DFT results

1. ordered ScTe0.5Se0.5 (R3m): DFT (r2SCAN) mean atomic volume 22.7 Å³/atom
2. RhSeF (P3m1): r²SCAN+rVV10 mean atomic volume 16.1 Å³/atom
3. fluorite PaO2: DFT (r2SCAN) mean atomic volume 13.4 Å³/atom; vs experiment: volume 14.00 Å³/atom (diffraction)
4. Co(BF4)F (C2/c): r²SCAN+U mean atomic volume 12.8 Å³/atom
5. Pr3IrO7 (Cmcm): DFT (r2SCAN) mean atomic volume 14.2 Å³/atom
6. CsZnBP2O8 (P-1): DFT (r2SCAN) mean atomic volume 14.4 Å³/atom; vs experiment: volume 14.38 Å³/atom (diffraction)
7. AgBSe2 (C2/c): r²SCAN+rVV10 mean atomic volume 19.7 Å³/atom
8. PdP2 (C2/c): DFT (r2SCAN) mean atomic volume 16.9 Å³/atom
9. CuInP2Se6 (P-31c): r²SCAN+rVV10 mean atomic volume 23.4 Å³/atom
10. KUO3 (Pm-3m): r²SCAN+U mean atomic volume 16.0 Å³/atom
11. EuGa2Se4 (Cccm): r²SCAN+rVV10 mean atomic volume 25.9 Å³/atom; vs experiment: EuGa2Se4 (Fddd): volume 26.18 Å³/atom (diffraction)
12. Sr(OH)2·H2O (Pmc21): r²SCAN+rVV10 mean atomic volume 9.2 Å³/atom